When KInS2 (space group P63/mmc) is calculated with DFT-HSE06, the computed smallest direct band-gap energy Eg,dir is 3.04 eV and the computed band gap with SOC is 2.95 eV.
We ran DFT-HSE06 on Ag2(NO3)I (space group P212121) and found that its computed band gap Eg is 2.81 eV.
When a (0001)-oriented Hf2AsP surface (space group P63/mmc) is calculated with DFT-r2SCAN (remark: on (0001), next to Hf), the dissociation barrier of adsorbed NH3 (r2SCAN) is 0.89 eV, the r2SCAN transition-state energy for NH3 dissociation is -0.492 eV and the r2SCAN final-state (FS) energy of NH3 split into neighbouring adsorbates is -2.82 eV.
We ran DFT-r2SCAN on Mg15OsSi16O48 (space group Cm) and found that its density ρ is 4.47 g/cm³, its signed distance to the hull of all other phases (positive above) is 299 meV atom⁻¹ and its cohesive energy per atom is 5.77 eV per atom.
We ran r2SCAN+rVV10 on In4Te3 (space group Pnnm) and found that its volume is 32.3 Å³ per atom. Experimentally, it has a volume of 31.62 Å³/atom (diffraction).
When Cu2CdSiSe3S (space group Cm) is calculated with DFT-r2SCAN, the E_form is -0.52 eV per atom.
We ran DFT-r2SCAN on a neutral nitrogen vacancy in Al2Ti5N3 (space group R-3m) (N-rich limit) and found that its ΔEf is 3.75 eV.
We ran r2SCAN+rVV10 on a (1 0 0)-oriented perovskite barium hafnium sulfide surface and found that its ionisation energy is 6.15 eV.
We ran DFT-r2SCAN on a (1 0 1)-oriented perovskite SrIrO3 surface (space group Pnma) and found that its specific surface energy is 1.30 J/m^2.
When the (21-31) surface of Sc2TaB6 (space group P6/mmm) is calculated with r2SCAN+rVV10, the specific surface energy is 3.40 J/m^2.
When YGa6 (space group P4/nbm) is calculated with r2SCAN+rVV10, the density ρ is 6.46 g/cm³, the signed distance to the hull of all other phases (positive above) is -12 meV atom⁻¹, the cohesive energy per atom is 3.58 eV per atom and the density of states at the Fermi level is 0.14 per eV per atom.
When rock-salt strontium polonide is calculated with derived from a search for surface states (r2SCAN+rVV10), the surface-to-bulk band gap ratio (semilocal DFT) is 100 %.
When HfZrN2 (space group R-3m) (compare: structure) is calculated with RPBE against the same structure relaxed again, the ΔE (RPBE) relative to the lower-lying structure in the trial report is 33 meV atom⁻¹.
We ran DFT-r2SCAN on HoNi2Si3 (space group I4/mmm) and found that its E_form is -0.72 eV per atom.
When Rb16Fe15PtF48 (space group Fmmm) is calculated with r2SCAN+U, the density ρ is 4.68 g/cm³ and the signed distance to the hull of all other phases (positive above) is 45 meV atom⁻¹.
When CuV2Te4 (space group Pm) is calculated with r2SCAN+rVV10, the volume is 24.6 Å³ per atom.